DFT results

At the DFT (PBE) level, L12 Zn₃Mn (Pm3̄m) (FM) shows a mean atomic volume of 13.8 Å³/atom. In the lab, Zn3Mn (Pm-3m) shows a volume of 14.38 Å³/atom (diffraction). According to r2SCAN meta-GGA, tetragonal SnInLa₄Si₄ (P4/m) (under 1.5 GPa) has a mean atomic volume of 25.0 Å³/atom. According to DFT (PBEsol), Li2TaNbO6 (C2/m) has a mean atomic volume of 11.9 Å³/atom. At the DFT (PBEsol) level, orthorhombic ordered SrHf₀.₅Ti₀.₅O₃ (Amm2) ((001)-plane biaxial strain: +2%) shows a mean atomic volume of 13.3 Å³/atom. At the PBE+D3(BJ) level, AuBiO2 (P3m1) shows a mean atomic volume of 17.8 Å³/atom. At the r²SCAN+D3(BJ) level, tetragonal CdSn₅O₆ (P4mm) (under 4 GPa) shows a mean atomic volume of 15.6 Å³/atom. According to PET-OMat-S (machine-learned potential), orthorhombic AlNi₂As (Pmc2₁) has a mean atomic volume of 13.5 Å³/atom. At the DFT (PBE) level, monoclinic VTiO₄ (Pc) ((001)-plane biaxial strain: +2.25%) shows a mean atomic volume of 10.8 Å³/atom.